Simulation summary

PBEsol gives AgZrPd2 in P4/mmm an incompressibility of 160 GPa.

PBEsol gives monoclinic MgZn3Hg2O6 in Pm an incompressibility of 135 GPa.

HSE06 gives tetragonal Cd2La2Sb2N in I4/mmm an incompressibility of 58 GPa.

PBEsol gives tetragonal CaPd2P4 in I4/mmm an incompressibility of 108 GPa.

PET-MAD-S 1.6 (machine-learned potential) gives orthorhombic HfAuIn in Cmcm an incompressibility of 90 GPa.

PBEsol gives rhombohedral Hf2Mo3Pt in R-3m an incompressibility of 218 GPa.

HSE06 gives tetragonal Sc3ZnAl2 in P4/mmm an incompressibility of 81 GPa.

SevenNet-0 (machine-learned potential) gives triclinic Na2In2SiGe3O12 in P1 an incompressibility of 79 GPa.

PET-OMAD-S (machine-learned potential) gives rhombohedral Rb4ZnSb2 in R-3m an incompressibility of 12 GPa.

PBEsol predicts that tetragonal CaPd2PSi in I4mm has an incompressibility of 124 GPa.

Experiment gives NiSi (P213) a bulk modulus of 161 GPa (powder, diamond anvil cell XRD at room temperature). PET-OMAD-S (machine-learned potential) gives B20 NiSi in P213 an incompressibility of 182 GPa.

PBEsol predicts that RuPSe in P21/c has an incompressibility of 172 GPa.

PET-OMat-S (machine-learned potential) gives Y4Rh4PbSi3 in I4mm an incompressibility of 92 GPa.

PBEsol predicts that trigonal CaNi2AgZn2 in P-3m1 has an incompressibility of 78 GPa.

PET-MAD-S 1.6 (machine-learned potential) predicts that tetragonal MgIn2GeN4 in I-42m has an incompressibility of 145 GPa.

SevenNet-0 (machine-learned potential) predicts that cubic TiCu2Zn in F-43m has an incompressibility of 147 GPa.

PBEsol gives cubic SrCaAlNbO6 in F-43m an incompressibility of 182 GPa.

PBEsol gives hexagonal KCuS in P-6m2 an incompressibility of 48 GPa.

SevenNet-0 (machine-learned potential) predicts that orthorhombic BaAg2SnTe4 in I222 has an incompressibility of 24 GPa.

PET-MAD-S 1.6 (machine-learned potential) predicts that orthorhombic HfMoTi2N4 in Pmm2 has an incompressibility of 255 GPa.

PBEsol gives BaMgZnSe3 in Cmcm an incompressibility of 43 GPa.

PBEsol predicts that NbMo in Amm2 has an incompressibility of 231 GPa.

PET-OMat-S (machine-learned potential) predicts that orthorhombic Zr3TiPd2 in Amm2 has an incompressibility of 118 GPa.

PBEsol predicts that tetragonal PbZn4SeTe4 in I4/mmm has an incompressibility of 59 GPa.